1. SrZnGa (space group Imm2): r²SCAN, from the Fermi surface average plasma frequency 3.40 eV
2. CaIn4 (space group C2/m): r²SCAN+rVV10, from the Fermi surface average plasma frequency 3.51 eV
3. layered perovskite distrontium ruthenate: r²SCAN, from the Fermi surface average plasma frequency 2.50 eV [lab value: plasma energy 3.4 eV (in the basal plane, the total of two Drude terms, at 290 K, by reflectivity and ellipsometry, on a single crystal)]
4. MgBi2 (space group C2/m): r²SCAN+rVV10, from the Fermi surface average plasma frequency 5.69 eV
5. Mg2InN (space group P6_3/mmc): r²SCAN, from the Fermi surface average plasma frequency 4.88 eV
6. LiSb4Se7 (space group P-3m1): r²SCAN+rVV10, from the Fermi surface average plasma frequency 1.67 eV
7. MoSi2-type Ti2Pd (space group I4/mmm): r²SCAN+rVV10, from the Fermi surface average plasma frequency 4.62 eV
8. Rh3Pb2S2 (space group R-3m): r²SCAN, from the Fermi surface average plasma frequency 2.72 eV
9. Zr2CoAl8 (space group P4/mmm): r²SCAN, from the Fermi surface average plasma frequency 4.45 eV
10. ScGa (space group Cmcm): r²SCAN, from the Fermi surface average plasma frequency 3.52 eV
11. V3C (space group C222_1): r²SCAN, from the Fermi surface average plasma frequency 2.77 eV
12. LuRu2P2 (space group I4/mmm): r²SCAN, from the Fermi surface average plasma frequency 4.39 eV
13. Ti2NbO6 (space group P-31m): r²SCAN+rVV10, from the Fermi surface average plasma frequency 1.79 eV
14. AgAuCd2 (space group Fm-3m): r²SCAN, from the Fermi surface average plasma frequency 8.75 eV
15. Y4SbSe3 (space group R-3m): r²SCAN, from the Fermi surface average plasma frequency 4.49 eV
16. Ti4Ir3 (space group I4/mmm): r²SCAN, from the Fermi surface average plasma frequency 3.26 eV
17. NiAs-type scandium monotelluride: r²SCAN+rVV10, from the Fermi surface average plasma frequency 3.21 eV
18. Sc3OsC4 (space group Immm): r²SCAN, from the Fermi surface average plasma frequency 3.55 eV
19. Sc3As2S (space group P-3m1): r²SCAN, from the Fermi surface average plasma frequency 4.26 eV
20. Ti3Si (space group P63/mmc): r²SCAN, from the Fermi surface average plasma frequency 2.83 eV
21. Ti3Sb (space group Pm-3n): r²SCAN, from the Fermi surface average plasma frequency 2.90 eV
22. ScCoRu (space group Imma): r²SCAN, from the Fermi surface average plasma frequency 3.77 eV
23. SrCo2Ge2 (space group I4/mmm): r²SCAN+rVV10, from the Fermi surface average plasma frequency 3.37 eV
24. SrHgSn (space group P63mc): r²SCAN+rVV10, from the Fermi surface average plasma frequency 1.43 eV
25. rock salt hafnium monocarbide (space group Fm-3m): r²SCAN, from the Fermi surface average plasma frequency 3.74 eV
26. shandite Ni3Pb2S2: r²SCAN, from the Fermi surface average plasma frequency 2.03 eV
27. CaRhIn4 (space group Pmma): r²SCAN, from the Fermi surface average plasma frequency 3.67 eV
28. SrPdAu4 (space group P-6m2): r²SCAN, from the Fermi surface average plasma frequency 4.99 eV
29. Zr2Co2Pb (space group P4/mbm): r²SCAN, from the Fermi surface average plasma frequency 2.65 eV
30. Co2Si3 (space group Pcca): r²SCAN, from the Fermi surface average plasma frequency 3.27 eV
31. YPt2Si2 (space group I4/mmm): r²SCAN+rVV10, from the Fermi surface average plasma frequency 5.21 eV
32. Zr4TaN4 (space group I4/m): r²SCAN, from the Fermi surface average plasma frequency 3.50 eV